First-principles data

compound & space group & system & method & result & experiment \\
\hline
Ca5Rh & Pnma & - & r²SCAN & calcium 3d density of states at the Fermi energy per eV per calcium atom 0.47; rhodium 4d density of states at the Fermi energy per eV per rhodium atom 0.21 & - \\
monoclinic Ca₄Ga₂Sn₅ & P2/m, no. 10 & 119Sn Mössbauer spectroscopy & r²SCAN & average Mössbauer isomer shift (IS) referenced to CaSnO₃ or SnO₂ 2.16 mm/s & - \\
PuTe2 & P4/nmm & - & r2SCAN+rVV10 & reflectivity (450 nm) 30 %; reflectivity (550 nm) 30 %; reflectivity (633 nm) 41 %; reflectivity (650 nm) 43 % & - \\
η2-CuAl & C2/m, no. 12 & - & r²SCAN & V/N 13.7 Å³/atom & volume = 14.03 Å³/atom (diffraction) \\